Calculated properties

| formula | symmetry | system | theory | remark | result | experiment |
|---|---|---|---|---|---|---|
| Zr2Mn2Zn6CuHg | R3m | 1 + 1 superlattice | SevenNet-l3i5 (machine-learned potential) | - | VRH shear modulus G 36.09 GPa; VRH Young's modulus 95.63 GPa; c$_{11}$ 142.0 GPa; c$_{12}$ 69.50 GPa; c$_{13}$ 62.94 GPa; c$_{33}$ 144.7 GPa | - |
| BiInAsP | R3m | 2 + 2 superlattice | DFT (r2SCAN) | doubtful: it includes the strain energy of another functional's geometry | formation energy from the elements 0.08 eV atom⁻¹ | - |
| lanthanum gold oxide LaAuO$_{3}$ | No. 40 | - | MACE-MPA-0 (machine-learned potential) | - | formation energy from the elements -2.05 eV atom⁻¹ | - |
| intermetallic ScTiAu$_{2}$ | No. 25 | 3/3 SL | DFT (PBEsol) | - | D$_{calc}$ 11.48 g/cc; mean nearest-neighbor separation 2.797 angstrom; lattice parameter a 3.123 angstrom; b 13.89 angstrom; unit-cell parameter c 4.872 angstrom; average distance between Ti and its 12 nearest neighbours 2.913 angstrom | - |
| zirconium copper arsenide Zr$_{2}$CuAs$_{2}$ | No. 194 | - | optB88-vdW | - | DOS within ~0.4 eV of E$_{F}$ 0.520 states/eV per atom | - |
| scandium niobate | No. 18 | - | HSEsol | - | calculated VBM–CBM gap 4.08 eV | ScNbO4 (monoclinic wolframite-type, P2/c): band gap = 4.8 eV (powder, UV-vis diffuse reflectance) |
| magnesium cadmium scandium nitride MgCdScN | No. 13 | 2/2 SL | DFT-LDA | - | DOS within ~0.4 eV of E$_{F}$ 0.696 states/eV per atom | - |
| hafnium zirconium titanium nitride Hf$_{2}$ZrTiN$_{2}$ | No. 6 | 1/1 SL | r²SCAN+SOC | - | calculated VBM–CBM gap 0.00 eV | - |
| HfTi6In | P-6m2 | - | WC | - | DOS within ~0.4 eV of E$_{F}$ 1.271 states/eV per atom | - |
| intermetallic Y$_{6}$PdPtZn$_{4}$ | No. 47 | 2/2 SL | DFT (PBEsol) | - | average volume per atom 21.3 A^3/atom | - |
| As1 Ga1 H1 Rb1 | No. 186 | - | DFT-LDA | doubtful: it includes the strain energy of another functional's geometry | formation energy from the elements -0.42 eV atom⁻¹ | - |
| La4 S3 Se3 | No. 6 | 1/1 SL | DFT (PBEsol) | - | calculated VBM–CBM gap 0.74 eV | - |